Computed values

[PBEsol] Pb3Se4Zn in R-3m, P = 6 GPa: lattice constant a = 4.033 Å, lattice constant c = 40.20 Å, density = 8.823 g/cm³, mean distance to the nearest neighbour = 2.832 Å, mean distance from the Se site to its 6 nearest neighbours = 2.874 Å
[GFN1-xTB (tight binding)] wurtzite SiGe in P63mc, +3.6% biaxial strain in the (0001) plane, other dimensions held: energy relative to the unstrained cell = 30.10 meV/atom, mean in-plane stress, positive in tension = 5.124 GPa
[PBEsol] PbCuTe2 in P4/mmm (remark: doubtful): mean Fermi velocity = 5.497 10⁵ m/s
[r2SCAN+rVV10] CoFe in P-6m2 (remark: doubtful: a missing or small moment may come from starting with too little spin, or none): formation energy = 0.57 eV per atom
[LDA] MoReTe4, isolated sheet: work function = 4.62 eV
[r²SCAN] B2 AlRu: elastic constant C44 = 136.0 GPa, Poisson's ratio (Hill average) = 0.274, longitudinal speed of sound in a polycrystal = 6.889 km/s, transverse speed of sound in a polycrystal = 3.846 km/s, elastic Debye temperature = 538.5 K; vs experiment: Poisson's ratio = 0.28 (polycrystal, experimental column of Table 8)
[PBE+U] NiAs2V2O8 in P21/c: formation energy = -1.83 eV per atom
[MACE-MPA-0+D3(BJ) (machine-learned potential)] S8Sn3Zr in C2/m (remark: without LO-TO splitting): highest zone-center phonon = 340 cm⁻¹
[PBE] CdPbPSb in R3m: density of states within about 0.2 eV of the Fermi level = 0.386 states/eV per atom, mean Fermi velocity = 4.388 10⁵ m/s
[r²SCAN] Hf2N6NbTi3 in C2/m, +2% equibiaxial strain in (001), other strain components zero: density of states within about 0.4 eV of the Fermi level = 0.430 states/eV per atom, energy relative to the unstrained cell = 17.01 meV/atom, mean in-plane stress, positive in tension = 12.72 GPa
[PBE] corundum-type In2O3 in R-3c (remark: doubtful): mean electronic relative permittivity = 5.255; vs experiment: In2O3 (Ia-3): electronic permittivity = 3.95
[MS2] wurtzite AlAs, under biaxial strain of -3% in the (10-10) plane: energy relative to the unstrained cell = 21.48 meV/atom, mean in-plane stress, positive in tension = -5.028 GPa